Calculated properties

When a sheet of LuLaTe6 (-1.2% biaxial strain in its plane) is calculated with GGA-PBEsol, the density of states N(E) averaged over approximately E$_{F}$ ± 0.2 eV is 0.219 states/eV per atom, the strain-induced change in total energy is 3.957 meV per atom and the average in-plane stress σ$_{2D}$ (+ tensile, − compressive) is -2.610 N/m.
When 1T-titanium diselenide (No. 164) (at 1.5 GPa) is calculated with rev-vdW-DF2, the average volume per atom is 20.7 Å³ per atom. Measurements on TiSe2 (P-3m1) at ambient pressure find a volume of 21.80 Å³/atom (diffraction).
When Ti (P6/mmm) is calculated with GFN1-xTB (tight binding), the E − E$_{bcc}$ is 13.98 meV per atom.
We ran PET-OMat-S (machine-learned potential) on PtPdSi$_{2}$ (No. 31) (+1.6% biaxial strain in the (001) plane) and found that its average volume per atom is 15.5 Å³ per atom.
When a 2D sheet of TaRe$_{2}$S$_{5}$Se (+2.4% uniaxial strain in its plane, at right angles to a shortest lattice vector, other dimensions held) is calculated with GGA-PBE, the calculated band gap E$_{g}$ is 0.00 eV.
When WMo$_{3}$Te$_{8}$ (No. 44) (+1% biaxial strain in the (010) plane) is calculated with rev-vdW-DF2, the d$_{max}$ from Mo to its first coordination shell is 2.741 Å and the strain perpendicular to the (010) plane is -0.520 %.
When GeSi$_{9}$ (No. 160) is calculated with SevenNet-0 (machine-learned potential), the formation enthalpy is 0.00 eV/atom.
We ran PET-MAD-S 1.6 (machine-learned potential) on AuCu$_{3}$Sn$_{4}$ (No. 12) (-0.75% biaxial strain in the (001) plane) and found that its average volume per atom is 19.6 Å³ per atom.
We ran MACE-MPA-0 (machine-learned potential) on MgZnO$_{2}$ (No. 164) and found that its formation enthalpy is -2.13 eV/atom.
We ran GFN1-xTB (tight binding) on ScB$_{7}$P$_{8}$ (No. 187) (remark: doubtful: the gap is so narrow that the bands may be inverted) and found that its CBM effective mass is 0.43 m₀.
When scandium fluoride (No. 221) is calculated with BLYP, the Poisson's ratio (Voigt–Reuss–Hill average) is 0.324, the longitudinal acoustic velocity (polycrystalline average) is 7.545 km/s, the polycrystalline shear wave velocity is 3.850 km/s and the Θ$_{D}$ (elastic) is 499.5 K.
When PZT 50/50 (No. 99) is calculated with GGA-PBE (remark: without LO-TO splitting), the highest phonon wavenumber at q = 0 (without LO–TO splitting) is 794 cm^-1.